Computed values

Formula, Space group, Case, Functional, Remark, Result, observed
Ta3WTi2C6, P-1, "neutral Ta-on-Ti antisite, 24-atom cell", r2SCAN meta-GGA, -, mean radial displacement of the defect's first coordination shell (positive outward) 0.014 Å; maximum atomic displacement in the host lattice 0.119 Å, -
tetragonal VPdAu, "I4mm, #107", -, r2SCAN+D3(BJ), -, "near-Fermi-level density of states (DOS, window half-width ≈ 0.2 eV) 0.988 states/eV per atom; average v_F 3.329 10⁵ m/s", -
AgCu2PS4, I-42m, -, HSE06 hybrid DFT, -, calculated largest spacing between adjacent energy levels near the Fermi level 2.540 eV; calculated gap between the highest occupied and lowest unoccupied levels 2.540 eV, -
cubic CaMgAgGa (110) surface, "F-43m, #216", 7.3 Å slab, r2SCAN+SOC, doubtful: it includes the strain energy of another functional's geometry, γ_surf 0.76 J/m², -
tetragonal SrSc2In3, "P4/mmm, #123", -, MACE-MPA-0 (machine-learned potential), -, volume per atom 25.9 Å³ per atom, -
K3OBr, P4/mbm, "(100) surface, 18.2 Å film", SevenNet-0 (machine-learned potential), -, γ_surf 0.19 J/m², -
monoclinic VSn2PtS8, "Cm, #8", -, r2SCAN+D3(BJ), -, lattice parameter along the a axis 13.10 Å; b 3.553 Å; unit-cell parameter c 12.22 Å; crystallographic density D_x 4.871 g cm⁻³; mean nearest-neighbour distance 2.439 Å; angle β between the conventional lattice vectors a and c 117.5 degrees, -
hexagonal Au2InGa2, "P6_3/mmc, #194", "V_Au[0], 30-atom simulation cell", rev-vdW-DF2, -, "near-Fermi-level density of states (DOS, window half-width ≈ 0.4 eV) 0.370 states/eV per atom", -
tetragonal Co2CuAl3 (101) surface, "P4/mmm, #123", 8.1 Å slab, MS1, "doubtful: the cells may be in different spin or electronic states, so their differences needn't come from the stated change", magnetic moment per atom 0.32 μB/atom, -
hexagonal UPtSn, "P-62m, #189", -, r2SCAN meta-GGA, doubtful: it includes the strain energy of another functional's geometry, E_f -0.73 eV per atom, -
trigonal Cs2SrMnBr6 (10-10) surface, "P-3m1, #164", 20.0 Å slab, SOGGA, -, maximum site-projected spin moment 4.414 Bohr magnetons, -
stannite CZGSe, -, "As_Se, sublattice concentration 1/16", r2SCAN meta-GGA, -, "lattice parameter along the a axis 5.561 Å; unit-cell parameter c 11.24 Å; ⟨d_NN⟩ (dopant site, 4-fold coordination) 2.369 Å; per-atom volume change ΔV/V_0 -0.157 %", -
monoclinic CuCd2InSe4 (010) surface, "Cm, #8", 10.5 Å slab, PET-OMAD-S (machine-learned potential), -, γ_surf 0.32 J/m², -
orthorhombic YNiGa2, "Cmcm, #63", -, HISS, -, volume per atom 17.0 Å³ per atom, volume = 17.18 Å³/atom (diffraction)
rhombohedral Ba2PtAl2 (11-20) surface, "R-3m, #166", 4.3 Å slab, DFT (PBEsol), -, γ_surf 0.70 J/m², -
rhombohedral BaZnAl2 (11-20) surface, "R-3m, #166", 6.5 Å slab, PET-MAD-S 1.6 (machine-learned potential), -, γ_surf 0.70 J/m², -
monoclinic La6P5S, "C2/m, #12", "V_La[0] (site 2 of 2), 36-atom simulation cell, with respect to the elemental phases", SG4, doubtful: it includes the strain energy of another functional's geometry, formation energy E_f 5.99 eV, -
monoclinic Ta2Pd4Hg3, "C2/m, #12", -, DFT (PBEsol), -, E_f -0.10 eV per atom, -
cotunnite hafnium dioxide, -, -, MACE-MPA-0 (machine-learned potential), -, E_f -3.60 eV per atom, "HfO2 (P21/c): formation enthalpy = -1145 kJ/mol (298 K, Barin thermochemical tables)"
tetragonal Pt5NiP, "P4/mmm, #123", "As_P, sublattice concentration 1/4", PBEsol+DMFT, -, largest long-lived d-shell local moment in the paramagnetic state 0.573 Bohr magnetons; max. instantaneous d moment 1.065 Bohr magnetons, -
HfAu4Ga, -, "(100) film, about 7 Å thick ({110} on the underlying tetragonal axes)", DFT-LDA, -, WF 4.98 eV, -
AgInSeTe, Cc, -, HSE06 hybrid DFT, -, lattice parameter along the a axis 8.973 Å; b 8.978 Å; unit-cell parameter c 7.570 Å; crystallographic density D_x 5.731 g cm⁻³; mean nearest-neighbour distance 2.677 Å; angle β between the conventional lattice vectors a and c 125.3 degrees, -
triclinic MgCd3Hg3S7, "P1, #1", -, r2SCAN meta-GGA, -, lattice parameter along the a axis 4.155 Å; b 9.276 Å; unit-cell parameter c 10.14 Å, -
orthorhombic CsGaH4, "Pnma, #62", "Cs_i[0], 48-atom simulation cell, with respect to the elemental phases", DFT (PBEsol), -, formation energy E_f 1.52 eV, -
monoclinic Sr2In2Al (001) surface, "C2/m, #12", 10.5 Å slab, r2SCAN+rVV10, -, γ_surf 0.76 J/m², -
graphite (carbon), "P6_3/mmc, #194", "Al_C (site 1 of 2), sublattice concentration 1/48", r2SCAN+rVV10, doubtful: the cell's symmetry or starting geometry may have kept it from a lower structure, energy of substitution 7.37 eV, -
cubic ZrRhZnIn, "F-43m, #216", "Ta_Zr, sublattice concentration 1/8", HSE06 hybrid DFT, doubtful: it includes the strain energy of another functional's geometry, energy of substitution 1.07 eV, -
Ca2AuO2Br, R-3m, -, MACE-MPA-0 (machine-learned potential), -, B_0 57 GPa, -
hexagonal V2GaC (11-20) surface, "P6_3/mmc, #194", 4.4 Å slab, HSE06 hybrid DFT, -, "near-Fermi-level density of states (DOS, window half-width ≈ 0.2 eV) 0.305 states/eV per atom", -
Cu2ZnGeTe4, I-42m, "Ga substituting for Cu, 1 in 8", r2SCAN meta-GGA, -, energy of substitution 0.53 eV, -
tetragonal NdAsO4 (neodymium(III) arsenate), "I4_1/a, #88", "(001) facet, 5.7 Å slab", DFT (PBEsol), -, γ_surf 0.69 J/m², -
monoclinic CuAg2AsS4, "C2, #5", -, HSE06 hybrid DFT, -, calculated electronic band gap 1.40 eV, -